Simulation summary

compound	space group	case	experimental value	theory	remark	result
GaAlN₂	No. 166	-	-	GGA-PBEsol	-	energy of formation -0.79 eV per atom
PdCo₅	No. 164	-1.6% uniaxial strain along [1-100]	-	GGA-PBEsol	-	net moment 1.40 μB per atom
SnGe3Si2N8	Pm	+4.5% shear strain between [001] and [010]	-	HSE06@PBE	-	calculated band gap 3.38 eV
PbCsBrCl₂ perovskite	No. 123	-2% biaxial strain in the (100) plane	unstrained PbCsBrCl2 (alloy, Pnma): band gap 2.88 eV	DFT-LDA	-	calculated smallest direct gap 1.057 eV
ZnCoO₂	No. 8	-3% biaxial strain in the (001) plane	-	GGA-PBEsol	-	lattice constant a 11.51 Å; lattice constant b 3.111 Å; lattice constant c 7.847 Å; density 5.721 g/cm³; mean distance to the nearest neighbour 1.939 Å; shortest distance from O to its first shell of neighbours 1.924 Å
SiGe3	P3m1	-	-	rSCAN	-	calculated band gap 0.31 eV
zinc-blende AlP	F-43m	-	density 2.4 g/cm³ (cubic, 300 K), a = 5.451 Å (cubic)	r2SCAN meta-GGA	-	density 2.341 g/cm³; mean distance to the nearest neighbour 2.372 Å; lattice constant a 5.479 Å; shortest distance from Al to another atom 2.372 Å
AlGa₂As₃	No. 156	P3m1 order with 17% unlike pairs	-	GGA-PBE	-	calculated smallest direct gap 0.529 eV
LiNO₃	No. 167	-	-	DFT-LDA	-	calculated band gap 3.00 eV
BiIn2GaSe6	R3	-	-	GGA-PBE	-	calculated smallest direct gap 0.947 eV
B20 NiSi	-	-	bulk modulus 161 GPa (powder, diamond anvil cell XRD at room temperature)	PET-OMat-S (machine-learned potential)	-	bulk modulus 180 GPa
AsScSe₂Te	No. 160	-	-	PBE+D3(BJ)	doubtful: the gap is so narrow that the bands may be inverted	hole mass (harmonic mean over directions) 0.130 m_e